Calculated properties

formula, symmetry, case, theory, remark, result, experiment
zinc-blende CdSe, F-43m, -1% biaxial strain in the (001) plane, PBEsol, without LO-TO splitting, maximum zone-center phonon frequency (no LO-TO splitting) 171 cm-1, "unstrained CdSe (zincblende, F-43m): zone-centre TO phonon = 169 cm⁻¹ (300 K)"
Ga4P2AsSb, Pmm2, -, LDA, -, calculated bandgap energy 0.4 eV, -
IrPtNi2Si4, #6, "+2.4% biaxial strain parallel to (100), zero out-of-plane strain", PBEsol, -, density of states within about 0.2 eV of the Fermi energy 0.329 states/eV per atom; E_strained − E_unstrained 20.06 meV per atom; average in-plane stress (σ_xx + σ_yy)/2 (tensile > 0) 9.466 GPa, -
LuCu2Si2, I4/mmm, on the lattice of CaCu2Si2, PBE+SOC, -, density of states within about 0.2 eV of the Fermi energy 0.240 states/eV per atom, -
Co3Pd5Ni2, #156, external pressure of 2.5 GPa, EAM (force field), -, volume per atom 13 Å³/atom, -
cubic perovskite KPbCl3, -, -, LDA, -, B_0 29 GPa, -
ReBiO4, #63, -1% uniaxial deformation along [001], PBE, -, calculated bandgap energy 0.0 eV, -
Mn, #225, -, PBE, doubtful, volume per atom 11 Å³/atom, "Mn (I-43m): volume = 12.21 Å³/atom (298 K, diffraction)"
BeHg3O4, #121, -, WC, doubtful, density of states within about 0.2 eV of the Fermi energy 0.070 states/eV per atom, -
Ga4AlAs4Sb, #44, -1.2% uniaxial deformation along [001], PBE+D4, -, "E_strained − E_unstrained 0.727 meV per atom; σ (uniaxial, tension positive) -0.802 GPa", -
Sr2Tl2NP, #47, external pressure of 1 GPa, PBEsol, -, volume per atom 27 Å³/atom, -
R-phase BiFeO3, -, -, PBE, -, volume per atom 13 Å³/atom, "volume = 12.36 Å³/atom (296 K, diffraction)"
Pt, #225, -, revPBE, -, density of states at the Fermi level 2.027 states/eV per atom; avg. Fermi velocity v_F 4.040 10⁵ m/s, -
B2 NiMn, -, -, PBEsol, -, volume per atom 12 Å³/atom, volume = 13.23 Å³/atom (diffraction)
Mg3CdF8, Cmmm, +4.5% uniaxial strain along [100], PBEsol, -, unit-cell edge length a 6.998 Å; lattice constant b 6.786 Å; length of lattice vector c 6.251 Å; crystal density 3.774 g cm⁻³; mean nearest-neighbour (NN) spacing 2.032 Å; shortest Mg–X distance (X in the first shell) 2.018 Å, -
Fe2CoPd, #123, "-4.5% biaxial strain parallel to (001), zero out-of-plane strain", PBE, without LO-TO splitting, maximum zone-center phonon frequency (no LO-TO splitting) 280 cm-1, -
LiMg2Hg, Fm-3m, -, vdW-DF-C09, -, volume per atom 18 Å³/atom, -
K2NiF4-type Sr2MnO4, -, +2% uniaxial deformation along [110], r2SCAN, -, mean strain normal to the load axis -0.423 %, -
Cd2ZnSSe2, Cm, -2% biaxial strain in the (100) plane, r2SCAN, -, volume per atom 25 Å³/atom, -
Re3MoO12, #229, -, PET-OMAD-S (machine-learned potential), -, wavenumber of the lowest-lying optical phonon at the Brillouin zone centre (negative if imaginary) 74.38 cm-1, -
BiSb3SeTe5, #160, -1.5% uniaxial deformation along [1-100], r2SCAN+D4, -, calculated bandgap energy 0.2 eV, -
8H-ZnS, #186, ε_biax = +2.4% in the (0001) plane, r2SCAN, -, electron effective mass m* 0.19 m0, unstrained ZnS (phase not stated): electron mass = 0.28 m_e (at Γ)
K10EuSn12, I-43m, -, PBE+U, -, unit-cell edge length a 12.19 Å, -
ZnSnGe2O4, #107, -, LDA, -, calculated minimum direct band gap 1.421 eV, -
beta-LaSc3B4O12, R32, -, HSE06, -, calculated bandgap energy 6.5 eV, -
Sr2Zr2SSe5, #38, -, PBE, -, E_f -1.5 eV/atom, -
orthorhombic LaYO3, #62, -, r2SCAN, -, electron effective mass m* 2.16 m0, -
InLiO, #47, external pressure of 9 GPa, PBEsol, -, density of states within about 0.4 eV of the Fermi energy 0.136 states/eV per atom, -
LiEuIr, #62, -, PBE+U, -, total magnetic moment per atom 2.3 Bohr magnetons per atom, -
NiAgAl3, #156, ε_biax = +1.2% in the (0001) plane, r2SCAN+rVV10, -, density of states within about 0.4 eV of the Fermi energy 0.205 states/eV per atom; E_strained − E_unstrained 3.751 meV per atom; average in-plane stress (σ_xx + σ_yy)/2 (tensile > 0) 3.222 GPa, -
Cs2CuAsBr6, Fm-3m, -, PBE+D3(BJ), -, calculated bandgap energy 0.2 eV, -
NiAg2Cu4, #107, -, revTPSS, -, calculated bandgap energy 0.0 eV, -